Simulation summary

Mg5As3O12F (P6_3/m) | r2SCAN meta-GGA | formation energy -2.3 eV/atom
Sc2In2S (R-3m) | r2SCAN meta-GGA | formation energy -1.0 eV/atom
KInBr4 (potassium tetrabromoindate) (Pnna) | HSE06 hybrid DFT | formation energy -1.3 eV/atom
GaZnAgS3 (Cm) | HSE06 hybrid DFT | formation energy -0.7 eV/atom
SnRh3Mg3 (R3m) | r2SCAN meta-GGA | formation energy -0.5 eV/atom
alpha-gallium(III) arsenate | HSE06 hybrid DFT | formation energy -1.6 eV/atom; vs expt.: formation enthalpy -240.6 kcal/mol (298 K)
KZn2BO3Cl2 (R32) | r2SCAN meta-GGA | formation energy -2.0 eV/atom
TaZr2C2 (P-3m1) | r2SCAN meta-GGA | formation energy -0.8 eV/atom
roquesite (copper indium disulfide) | r2SCAN meta-GGA | formation energy -0.6 eV/atom; vs expt.: formation enthalpy -222 kJ/mol (give or take 0.034, from 902 to 1,110 K, by Knudsen-cell mass spectrometry)
Rb3Se2S (P-62m) | r2SCAN meta-GGA | formation energy -1.1 eV/atom
InSiS (R-3m) | r2SCAN+rVV10 | formation energy -0.4 eV/atom
AlZnPSe (R3m) | HSEsol | formation energy -0.8 eV/atom